DFT results

Within HSE06 hybrid DFT, Cd₂SiO₄ (#70) is found to have a theoretical E_g (direct) of 3.33 eV, a theoretical E_gap with SO coupling of 3.22 eV, a ρ of 5.96 g/cm3 and a ΔE vs. competing phases of 8 meV/atom.

perovskite SrMoO₃ (#221) was studied in r2SCAN meta-GGA, where its largest local moment equals 0.78 μ_B, its magnetisation μ_0M equals 0.00 T, its magnitude of the spin polarization at the Fermi level equals 0.00 % and its magnetic energy difference ΔE = E_other − E_FM (lowest-energy other order) equals -96 meV per magnetic atom.

Fe3NiAl4 (P4/mmm) was studied in r2SCAN meta-GGA, where its E_form equals -0.3 eV/atom.

GaHfTe (#129) was studied in r2SCAN meta-GGA, where its net spin moment equals 0.0 μ_B/atom.

Within r2SCAN meta-GGA, Ag₃B₅O₉ (#19) is found to have an E_form of -2.0 eV/atom.

Within GW (G0W0 from r²SCAN), SiC (#58) is found to have a theoretical band gap of 3.6 eV. When SiC (phase not stated) is measured, the band gap is 2.86 eV (indirect).

orthorhombic perovskite BaCeO₃ (#62) (ion: O, by: vacancy, directions: 1) was studied in a learned potential (on structures that it relaxed and DFT didn't), where its ML-potential V_O hopping barrier E_mig for the easiest percolating pathway equals 0.46 eV.

BaIrAs₃ (#107) was studied in r2SCAN meta-GGA, where its net spin moment equals 0.0 μ_B/atom.

CsNa₂BO₃ (#59) was studied in r2SCAN meta-GGA, where its E_form equals -2.1 eV/atom.

Within r2SCAN meta-GGA, ZnGeO3 (C2/c) is found to have a shear elastic modulus of 49 GPa and a Young's modulus of elasticity of 127 GPa.

Ge₂(CN₂)₃ (#167) was studied in HSE06 hybrid DFT, where its cell volume per atom equals 23 Å^3/atom.

Within HSE06 hybrid DFT, Bi₂MgO₆ (#162) is found to have a theoretical band gap of 1.8 eV. As measured, Bi2MgO6 (trirutile, P42/mnm) has a band gap of 1.66 eV (powder, UV-Vis diffuse reflectance).